DFT results

Hf3Si2 (#127), nickel-for-silicon substitution, site fraction 1/12 | rMS-RPBEl (remark: doubtful: it includes the strain energy of another functional's geometry) | substitution energy 1.33 eV
SnZrBa2O6 (#225), neutral zirconium-on-tin antisite, 40-atom host supercell | evGW@r2SCAN | theoretical largest gap near E_F 6.017 eV | theoretical occupied-unoccupied gap 6.017 eV; vs measured: undoped BaZr0.5Sn0.5O3 (alloy, Pm-3m): band gap 4.2 eV (UV-vis diffuse reflectance at room temperature)
Hf3Zr2CN4 (C2/m) | DFT (PBEsol) | N(E) within ~0.4 eV of E_F 0.282 states/eV per atom
Pd2SrSb2, slab model of the (100) surface, around 14 Å in thickness | HSE06 hybrid DFT | N(E) within ~0.2 eV of E_F 0.359 states/eV per atom
ordered MoS0.5Te1.5 (#31) | rVV10 | heat of formation -0.35 eV atom⁻¹
Ga2Sr2Ge (#12), (010) surface, 8.4-Å-thick slab | r2SCAN+D3(BJ)-ATM (remark: doubtful: it includes the strain energy of another functional's geometry) | surface formation energy 0.88 J/m2
MoOBrCl3 (#1) | r2SCAN+rVV10 | D_calc 3.482 g/cc | average distance from each atom to its closest neighbor 2.124 Å | lattice constant a 6.257 Å | unit-cell parameter b 6.362 Å | lattice parameter c 7.947 Å | mean shortest distance from Br to any other atom 2.451 Å
ordered Cd0.75Zn0.25S0.75Te0.25 (#1), indium-for-cadmium substitution (site 2 of 6), site fraction 1/12 | DFT-LDA (remark: doubtful: it includes the strain energy of another functional's geometry) | substitution energy 0.66 eV
WC-type ZrTe, sodium-for-zirconium substitution, Na doping level: 4.17% | DFT (PBEsol) | N(E) within ~0.4 eV of E_F 0.379 states/eV per atom
MoWTaSi6 (#107), neutral tantalum-on-tungsten antisite, 36-atom simulation cell, with respect to the elemental phases | PET-OMAD-S (machine-learned potential) | E_f -0.07 eV
CrSeBr (#59), ultrathin sheet, 1L | rVV10 | ionization potential (IP) 6.04 eV
InBiS3 (#62) | GW (G0W0 from r2SCAN) | theoretical E_gap 2.33 eV; vs measured: InBiS3 (Pnma): band gap 1.3 eV (film, 500 nm, optical absorption)